Computed values

| Compound | Symmetry | Functional | Result | measured |
|---|---|---|---|---|
| SSeZr | P3m1 | HSEsol | computed least direct gap 1.98 eV | - |
| A15 V3Sn | Pm-3n | OFR2 | net magnetic moment 0.00 μB/atom | - |
| C15 HfZn2 | Fd-3m | r²SCAN+rVV10 | net magnetic moment 0.34 μB/atom | - |
| rhombohedral cesium germanium tribromide | - | DFT (r2SCAN) | lattice constant a 7.941 Å | a = 7.905, c = 9.976 Å (powder X-ray diffraction) |
| Nd₁₀OSe₁₄ | I4₁/acd | rev-vdW-DF2 | volume 25.3 Å³/atom | volume 25.10 Å³/atom (293 K, diffraction) |
| gamma-nickel | - | DFT (r2SCAN) | net magnetic moment 0.74 μB/atom | saturation moment per atom 0.604 μB (fcc) |
| RbSc(SeO3)2 | P63mc | vdW-DF-cx | volume 16.4 Å³/atom | volume 16.57 Å³/atom (298 K, diffraction) |
| HoPt₂ | Fd3̄m | PBE+D3 | volume 18.2 Å³/atom | volume 18.19 Å³/atom (diffraction) |